With EAM (force field), we obtain for Fe7Ni in #47 a K0 of 192 GPa.
Calculations on silicon carbide in #58 with GFN1-xTB (tight binding) yield a K0 of 201 GPa. In experiments on SiC (β (cubic), F-43m), the bulk modulus is 224 GPa.
With MACE-MPA-0 (machine-learned potential), we obtain for Co2FeNi6 in #12 a K0 of 206 GPa.
With GGA-PBEsol, we obtain for bcc lithium a K0 of 13 GPa. As measured, it has a bulk modulus of 11.6 GPa (experimental value quoted from Kittel's table).